Computed values

[GW (G₀W₀@r2SCAN)] zinc indium selenide (ZnIn2Se4) (P-42m), +2% biaxial strain parallel to (001), zero out-of-plane strain: theoretical smallest direct gap = 1.897 eV [measured: unstrained ZnIn2Se4 (alloy, I-42m): smallest direct gap = 1.82 eV]
[PBEsol+D3(BJ)] MgGa2SiN4 (I-42m), +3% biaxial strain parallel to (001), zero out-of-plane strain: theoretical smallest direct gap = 2.525 eV
[r2SCAN+rVV10] Sn4F4I3Br (Cm): theoretical smallest direct gap = 2.222 eV
[DFT-r2SCAN] Hf2Ir2BiSb (P-4m2): theoretical smallest direct gap = 0.470 eV